* GaN, (10-10) surface plane, thickness t = 8.3 Å: HSE06@PBE computed band gap 2.86 eV [experimental value: bulk GaN (wurtzite, P63mc): band gap = 3.44 eV (300 K)]
* TaNb3S8, sheet: r2SCAN meta-GGA computed band gap 0.00 eV
* ZrO2 in #137, (100) surface plane, thickness t = 10.8 Å: PBE0@PBE computed band gap 6.12 eV [experimental value: bulk ZrO2 (tetragonal, P42/nmc): band gap = 5.8 eV]
* ZrSSe in P3m1, sheet, 5 layers: HSE06@PBE computed band gap 1.47 eV [experimental value: bulk ZrSSe (alloy, P-3m1): band gap = 1.32 eV (optical absorption)]
* zinc blende SiGe in #216: PBE0@PBE computed band gap 1.71 eV [experimental value: Si0.5Ge0.5 (alloy, amorphous): optical gap = 1.43 eV (film, hydrogenated a-Si,Ge:H, about 50 at.% Ge, magnetron sputtered, Tauc plot)]
* Sc3Al2N5 in C2/m: HSE06+D3(BJ) computed band gap 1.77 eV
* Na3PSe4 in #114: revTPSS computed band gap 1.20 eV
* SrCu2O3 in Pmmn: DFT (PBE) computed band gap 0.00 eV